| crystal | symmetry | system | observed | method | remark | volume [Å³ per atom] |
|---|---|---|---|---|---|---|
| Ni2In-type Cu2In | - | P = 10 GPa | - | r2SCAN | - | 13.9 |
| KAlZr2O6 | Amm2, no. 38 | - | - | r2SCAN | - | 18.0 |
| Ge2ScGaTe5 | R3m, no. 160 | - | - | rev-vdW-DF2 | - | 28.2 |
| CuPt-ordered InGaSb2 | - | - | - | LDA | - | 30.8 |
| RuCo2NiSi8 | C2/m, no. 12 | +0.5% (010) biaxial strain | - | PBE | - | 13.6 |
| TlTaS3 | Pnma, no. 62 | - | volume = 22.97 Å³/atom (diffraction) | MACE-MPA-0 (machine-learned potential) | doubtful: it relaxed to a cell whose proportions differ from the given one's by over 8% | 24.1 |
| TiSi3O8 | C2 | - | - | PBE | - | 17.6 |
| Na2TaNbO6 | P4mm | - | - | PBE | - | 12.7 |
| AlAg | R-3m | - | - | PBE | - | 17.0 |
| AlCu | P4/mmm | -0.75% uniaxial strain along [110] | unstrained AlCu (C2/m): volume = 14.03 Å³/atom (diffraction) | EAM (force field) | doubtful: it relaxed to a cell whose proportions differ from the given one's by over 8% | 12.6 |
| L21 MnNi2Si | - | - | - | PET-OMat-S (machine-learned potential) | - | 11.5 |
| BaCa3O4 | C2/m, no. 12 | -2.25% (010) biaxial strain | - | rigid-ion Morse (force field) | - | 14.8 |
| Ga2SeS | P3m1, no. 156 | uniaxial strain ε = +1% along [11-20] | - | PBE+D3(BJ) | - | 23.2 |
| RuNbN | P3m1, no. 156 | - | - | PBE | - | 12.9 |
| VMo3N4 | P-3m1, no. 164 | - | - | PBE | - | 9.8 |
| rock-salt RbI | - | P = 4.5 GPa | RbI (Fm-3m) at ambient pressure: volume = 49.47 Å³/atom (diffraction) | rSCAN | - | 40.2 |
| V2TaNbSe8 | C2/m, no. 12 | - | - | PBEsol | - | 20.4 |
| ZrGe2SiO8 | Immm | - | - | rigid-ion Morse (force field) | - | 10.0 |
| Si2C3 | R3m, no. 160 | - | - | GFN1-xTB (tight binding) | - | 10.4 |
| Al3Cu | I4/mmm | - | - | PBE | - | 15.2 |
| GeSi3 | C2, no. 5 | -1.5% (001) biaxial strain | - | MACE-MPA-0 (machine-learned potential) | - | 21.8 |
| GaAlAsSb | Pmm2 | - | - | rev-vdW-DF2 | - | 26.4 |
| HgZnTe2 | R3m, no. 160 | - | - | PBE | - | 33.1 |
| SnTiC2 | R-3m, no. 166 | P = 1.5 GPa | - | PBEsol | - | 11.5 |